MgSO4 in I41/amd, tetragonal / r2SCAN / energy of formation: -2.1 eV/atom; vs expt.: MgSO4 (orthorhombic): formation enthalpy -1284.9 kJ/mol (298 K)
tetradymite-type Sb2SeTe2 in R-3m, In substituting for Sb, 1 in 14 / PBEsol+D3 / calculated widest gap near the Fermi level: 0.291 eV / calculated gap between filled and empty levels: 0.291 eV; vs expt.: undoped Sb2SeTe2 (R-3m): band gap 0.34 eV (296 K, optical transmission)
(11-20) WB2 surface in R-3m, rhombohedral, 11.7 Å thick / HISS+SOC / density of states within about 0.2 eV of the Fermi level: 0.133 states/eV per atom
LaSF in Pnma, orthorhombic / PBEsol / lattice constant a: 6.826 Å / lattice constant b: 4.176 Å / lattice constant c: 9.206 Å
BiSbSeTe2 in R3m / PET-OMat-S+D3(BJ) (machine-learned potential) / bulk modulus: 35 GPa
(100) GaAg2SrS4 surface in I-42m, tetragonal, 13.5 Å thick / r2SCAN / mean distance to the nearest neighbour: 2.417 Å / distance between the film's outermost nuclei: 12.85 Å / shortest distance between two atoms: 2.257 Å
Pt3SrSi2 in P63/mmc, hexagonal, neutral O interstitial (O_i), supercell size: 36 atoms / r2SCAN (remark: doubtful) / density of states within about 0.4 eV of the Fermi level: 0.403 states/eV per atom
rock-salt YP in Fm-3m, cubic, Te substituting for P (Te_P), 1 of 16 replaced / MS-PBEl / substitution energy: 0.3 eV
Nb5Ru3 in P4/mmm, neutral Nb vacancy (site 3 of 3), 32-atom cell, Ru-rich / HSE06 (remark: doubtful: it includes the strain energy of another functional's geometry) / defect formation energy: 1.6 eV
AlTaTiN in P-6m2, hexagonal / PBEsol / density of states within about 0.2 eV of the Fermi level: 0.419 states/eV per atom / shear modulus (Hill average): 117.7 GPa / Young's modulus (Hill average): 293.1 GPa / elastic constant C11: 326.8 GPa / elastic constant C12: 126.5 GPa / elastic constant C13: 118.3 GPa
InAl3N4 in R3m / HSE06 / calculated widest gap near the Fermi level: 2.541 eV / calculated gap between filled and empty levels: 2.541 eV
ZrHf2S3Se3 in P31m, trigonal, two-dimensional crystal, 2L / mTASK (remark: doubtful) / electron affinity: 4.6 eV
Ag4Au4Al in Cm / r2SCAN / density of states within about 0.4 eV of the Fermi level: 0.276 states/eV per atom
In7As2Sb5 in C2/m, monoclinic, neutral vacant In site (Va_In) (site 1 of 4), 42-atom simulation cell, with respect to the elemental phases / optPBE-vdW (remark: doubtful: it includes the strain energy of another functional's geometry) / defect formation energy: 0.6 eV
WMo2VS8 in P-6m2, neutral S vacancy (site 4 of 4), 36-atom cell, from the pure elements / r²SCAN+rVV10 / defect formation energy: 1.7 eV
ordered Ga0.2Al0.8N in Immm, orthorhombic / PET-OMAD-S (machine-learned potential) / energy of formation: -1.1 eV/atom